Simulation summary

Within r2SCAN+rVV10, CdI2-type VCl₂ is found to have a total magnetic moment per atom of 0.00 Bohr magnetons per atom.

Ce₂Mn₂Zn₁₅ (space group R3̄m, #166) was studied in r2SCAN, where its largest atomic magnetic moment equals 3.91 μB, its μ_0M equals 0.00 T and its absolute spin polarisation at the Fermi level equals 0.0 %.

Within PBE, YCo2B2 (space group Fddd) is found to have a ρ of 6.28 g/cm^3, a formation energy ΔE_cp relative to the most competing phases of 48 meV/atom, a cohesive energy of 5.87 eV/atom and a Fermi-level density of states of 0.46 per eV per atom.

ordered CsGe₀.₅Si₀.₅ (space group C2/c, #15) was studied in HSE06, where its theoretical minimum direct band gap equals 2.00 eV.

Within PBE, CsSb(PO₄)₂ (space group P3̄, #147) is found to have a total magnetic moment per atom of 0.00 Bohr magnetons per atom.

CeTc4P2 (space group Cmmm) was studied in PBE, where its largest atomic magnetic moment equals 0.31 μB, its μ_0M equals 0.03 T, its absolute spin polarisation at the Fermi level equals 48 % and its magnetic energy difference ΔE = E_other − E_FM (lowest-energy other order) equals 0.0 meV per magnetic atom.

RbCuFeF₆ (space group P1, #1) was studied in r2SCAN, where its ρ equals 3.82 g/cm^3, its formation energy ΔE_cp relative to the most competing phases equals 8 meV/atom and its cohesive energy equals 4.11 eV/atom.

Measurements on HgSe (F-43m) find a formation enthalpy of -46 kJ/mol (298 K, thermochemical tables). Within r2SCAN, rock-salt HgSe is found to have a formation energy per atom of -0.12 eV/atom.

Within r2SCAN+U, Cr2WO6 (space group P312) is found to have a total magnetic moment per atom of 0.67 Bohr magnetons per atom.

KCaBr3 (space group Pm-3m) was studied in G0W0 with the Bethe-Salpeter equation (from r2SCAN), where its lowest direct exciton energy (G0W0+BSE) equals 6.36 eV and its theoretical binding energy of the exciton associated with the optical gap equals 0.68 eV.

Sr₂MnFeO₆ (space group C2/m, #12) was studied in r2SCAN, where its total magnetic moment per atom equals 0.00 Bohr magnetons per atom.

Li5MnN4 (space group Pmmn) (compare: mixture) was studied in RPBE, where its volume V from the Hammer–Hansen–Nørskov functional (RPBE) equals 10.40 A^3/atom and its RPBE enthalpy of formation ΔH_f at 0 K equals -0.419 eV/atom.